According to PBEsol, lithium thioindate (space group #164) (remark: without LO-TO splitting) has a top optical phonon of 346 cm⁻¹. In experiments on LiInS2 (Pna21), the highest zone-centre phonon is 400.4 cm⁻¹ (single crystal, polarized infrared reflectivity fit).
According to PBEsol, Ag₄Pb₂S₂Te₃Se (space group #1) (constrained to the Ag₄Sn₂S₂Te₃Se lattice) (remark: without LO-TO splitting) has a top optical phonon of 263 cm⁻¹.
At the BEEF-vdW level, SrMg3S4 (space group Cmmm) (remark: without LO-TO splitting) shows a top optical phonon of 309 cm⁻¹.
At the rVV10 level, SnO (space group Pca21) (at 6 GPa) (remark: without LO-TO splitting) shows a top optical phonon of 440 cm⁻¹.
At the r2SCAN level, AlB4N5 (space group I-4m2) (at 2.5 GPa) (remark: without LO-TO splitting) shows a top optical phonon of 1221 cm⁻¹.
At the r2SCAN level, K₂H₂Se (space group #15) (remark: doubtful: two programs disagree under PBEsol; without LO-TO splitting) shows a top optical phonon of 4260 cm⁻¹.
According to HSE06, InAlO3 (space group P63/mmc) (at 3 GPa) (remark: without LO-TO splitting) has a top optical phonon of 806 cm⁻¹.
At the rVV10 level, Bi3SbSe2Te4 (space group R3m) (+1.5% uniaxial strain along [1-100]) (remark: without LO-TO splitting) shows a top optical phonon of 157 cm⁻¹.